RPBE gives a S4 Sn1 Ti1(110) slab (No. 74) (t_film = 10.0 Å) an electron affinity of 5.18 eV.
r2SCAN meta-GGA predicts that a two-dimensional (2D) nanosheet of orthorhombic germanium monosulfide (No. 62) (3-layer slab) has an electron affinity of 3.47 eV. Measurements on GeS (Pnma) find an electron affinity of 4.11 eV (photoemission ionisation energy minus band gap).
r2SCAN meta-GGA predicts that the (110) face of gallium(III) phosphide (GaP) (t_film = 7.8 Å) has an electron affinity of 4.09 eV. Experiment gives it an electron affinity of 3.45 eV (single crystal, (110) face, cleaved surface, approximate preliminary value, photoemission).
HSE06@PBE gives a sheet of SnPtS4 (P2/m) (3 layers) an electron affinity of 4.68 eV.
DFT (PBE) gives a Hf1 O8 Ti2 Zr1(010) slab (No. 44) (t_film = 10.1 Å) an electron affinity of 5.35 eV.
DFT (PBE) gives a Cd4 Hg1 S1 Se4(11-20) slab (No. 160) (t_film = 8.6 Å) an electron affinity of 4.26 eV.
r2SCAN meta-GGA predicts that the (11-20) surface of CuPt-ordered Ga2AsSb (R3m) (6.3 Å film) has an electron affinity of 4.77 eV.
PBE0@PBE predicts that the (11-20) surface of CdZnSSe (R3m) (6.1 Å film) has an electron affinity of 3.31 eV.
r2SCAN meta-GGA gives a Si3 Sn1(11-20) slab (No. 160) (H-passivated thin film, t = 8.1 Å) an electron affinity of 3.43 eV.
PBE0@PBE gives an Al2 As2 Ga1 P1(11-20) slab (No. 156) (t_film = 4.0 Å) an electron affinity of 3.09 eV.
DFT-LDA predicts that a Mn1 S2 Zn1(11-20) slab (No. 156) (t_film = 5.8 Å) (remark: not the ground state) has an electron affinity of 4.40 eV.
DFT (PBE) gives a Mg1 O2 Zn1(11-20) slab (No. 156) (t_film = 9.9 Å) an electron affinity of 3.68 eV.
DFT (PBE) gives a slab model of the (110) surface of cadmium telluride (CdTe) (approximately 9 Å thick) an electron affinity of 3.92 eV.
r2SCAN meta-GGA predicts that a Cd3 S2 Se1(100) slab (No. 44) (t_film = 6.3 Å) has an electron affinity of 3.97 eV.
PBE+D3 gives an Al2 As1 P1(11-20) slab (No. 160) (t_film = 6.0 Å) an electron affinity of 5.07 eV.
DFT (PBE) predicts that a M'-type yttrium tantalate(010) slab (t_film = 16.3 Å) has an electron affinity of 3.38 eV.